DFT results

| formula | symmetry | case | measured | theory | calculated lowest direct bandgap [eV] |
|---|---|---|---|---|---|
| rutile germanium(IV) oxide | - | under 2.5 GPa | GeO2 (rutile, P42/mnm) at ambient pressure: band gap 4.68 eV | GW (G0W0 from PBEsol) | 3.871 |
| wurtzite CdTe | P63mc | - | CdTe (P63mc): band gap 1.47 eV (film, UV-Vis absorption) | PBE0 | 2.015 |